Simulation summary

Sc-Ru-Ni compound Sc2RuNi (P4/mmm, tetragonal) by WC → density of states within about 0.2 eV of the Fermi level 0.414 states/eV per atom
ilmenite magnesium titanate by DD-r²SCANH → calculated band gap 6.25 eV [expt.: band gap 3.7 eV (geikielite)]
Mg-Pd-In-Sn compound MgPdInSn (P3m1, trigonal) by SOGGA → density of states within about 0.2 eV of the Fermi level 0.353 states/eV per atom, mean Fermi velocity 8.569 10⁵ m/s
titanium tantalum copper carbide TiTaCuC (R3m, rhombohedral), at the lattice parameters of TiTaAuC by LDA → density of states within about 0.2 eV of the Fermi level 0.571 states/eV per atom, mean Fermi velocity 2.258 10⁵ m/s
Ir2Rh (Immm) by PBEsol → lowest optical phonon at the zone centre (negative if imaginary) 133.3 cm⁻¹, electron-phonon coupling constant λ 0.385, electrons' mean free path at 300 K 8.131 nm
HfSeH2 (R-3m, rhombohedral), -3% equibiaxial strain in (0001) by HSE06+D3 → lowest optical phonon at the zone centre (negative if imaginary) 49.98 cm⁻¹
W2MoSi2C5 (P3m1) by HSE06 → calculated band gap 0.00 eV
Ta3B2 (P4/mbm) by r2SCAN → density of states within about 0.2 eV of the Fermi level 0.261 states/eV per atom
copper aluminum gallium telluride Cu2AlGaTe4 (I-4, tetragonal) by HSE06 → calculated smallest direct gap 1.679 eV [expt.: Cu2AlGaTe4 (alloy, I-42d): band gap 1.65 eV (film, optical absorption)]
Sn5Ge4Si3 (P3m1, trigonal) by SCAN+rVV10 → volume 26.4 Å³/atom
indium aluminum chloride InAlCl6 (C2, monoclinic), +1% equibiaxial strain in (001) by SCAN → calculated band gap 4.33 eV
sodium lithium tin oxide Na3LiSn2O6 (P1, triclinic) by PBEsol (remark: doubtful) → hole mass (harmonic mean over directions) 2.601 m_e